Computed values

* β-N4Si3 (space group P63/m, No. 176): SevenNet-l3i5 (machine-learned potential) average volume per atom 11 A^3/atom [measured: volume 10.39 Å³/atom (200 K, diffraction)]
* ordered Mg0.25Zn0.75O (space group P3m1, No. 156), -1% (11-20) biaxial strain: rigid-ion Morse (force field) average volume per atom 12 A^3/atom
* O2Si (space group Fddd, No. 70): PBE+D3 average volume per atom 14 A^3/atom [measured: O2Si (P3121): volume 12.62 Å³/atom (diffraction)]
* ordered Cd0.25Zn0.75S0.5Se0.5 (space group P3m1, No. 156), -1.2% (0001) biaxial strain: WC average volume per atom 22 A^3/atom
* BP (space group Fmm2, No. 42): GFN1-xTB (tight binding) average volume per atom 16 A^3/atom [measured: BP (F-43m): volume 11.68 Å³/atom (diffraction)]
* ordered Cd0.5Hg0.5S0.5Te0.25Se0.25 (space group Pm, No. 6): DFT (PBE) average volume per atom 30 A^3/atom
* ordered GaP0.25As0.75 (space group Pmm2, No. 25): DFT (PBE) average volume per atom 23 A^3/atom
* Pt2Ga3Sn (space group R3m): optB88-vdW average volume per atom 20 A^3/atom
* Ba4CrO6 (space group R-3c, No. 167): PBE+U average volume per atom 18 A^3/atom
* MgSnN2 (space group P3m1): revPBE average volume per atom 15 A^3/atom
* AgInSe2 (space group P4/mmm, No. 123): DFT (PBE) average volume per atom 23 A^3/atom [measured: AgInSe2 (I-42d): volume 27.00 Å³/atom (diffraction)]
* Li4ScNbN4 (space group P2/m), -3% uniaxial strain along [100]: DFT (PBEsol) average volume per atom 9 A^3/atom
* HfZr3O8 (space group P-4m2), -2% uniaxial strain along [110]: PET-MAD-S 1.6 (machine-learned potential) average volume per atom 11 A^3/atom
* SSe2Sn3 (space group P-3m1, No. 164): DFT (PBE) average volume per atom 27 A^3/atom
* GeO4Th (space group I41/amd, No. 141), uniaxial strain ε = -3% along [100]: DFT (PBEsol) average volume per atom 14 A^3/atom [measured: unstrained GeO4Th (I41/amd): volume 14.24 Å³/atom (diffraction)]
* NV (space group Fm-3m, No. 225), pressure: 10 GPa: DFT (PBEsol) average volume per atom 8 A^3/atom [measured: NV (Fm-3m) at ambient pressure: volume 8.77 Å³/atom (diffraction)]
* ordered Mg0.5Zn0.5O (space group P3m1, No. 156), uniaxial strain ε = +2% along [0001]: DFT (PBEsol) average volume per atom 12 A^3/atom
* TaNbO5 (space group P2/m), -1.5% biaxial strain in the (100) plane: DFT (PBEsol) average volume per atom 17 A^3/atom
* NaCl-type AgCl, rock-salt (B1) input geometry: GFN1-xTB (tight binding) average volume per atom 22 A^3/atom [measured: volume 21.33 Å³/atom (diffraction)]
* O6Si2Sn (space group C2, No. 5), uniaxial strain ε = -1% along [100]: rigid-ion Morse (force field) (remark: doubtful: it relaxed to a cell whose proportions differ from the given one's by over 8%) average volume per atom 15 A^3/atom
* CSiO4 (space group P-3m1): DFT (r2SCAN) average volume per atom 14 A^3/atom
* ordered MoSe0.5Te1.5 (space group P21/m, No. 11): r2SCAN+D3(BJ) average volume per atom 25 A^3/atom
* ordered Cd0.5Zn0.5Se0.5S0.5 (space group Pmm2, No. 25): PBE+D4 average volume per atom 24 A^3/atom
* CdPbAs2 (space group P-4m2), at 4 GPa: DFT (PBE) average volume per atom 29 A^3/atom